Crystal & Symmetry & System & Functional & Result & expt. \\
\hline
double perovskite cesium silver indium bromide & Fm-3m & - & PBE0 & theoretical smallest direct gap 1.884 eV & optical gap 2.36 eV (powder, diffuse reflectance) \\
MoWCr2N4 & P3m1 & - & MS2 & density of states within about 0.4 eV of the Fermi level 0.586 states/eV per atom & - \\
WZrO5 & Pmn21 & - & PBEsol & mean electron effective mass 0.68 electron masses & - \\
antimony trisulfide (Sb2S3) & C2/m & ε_biax = -1.5% in the (001) plane & PBE+D3(BJ) & lowest optical phonon at the zone centre (negative if imaginary) 42.59 cm⁻¹ & - \\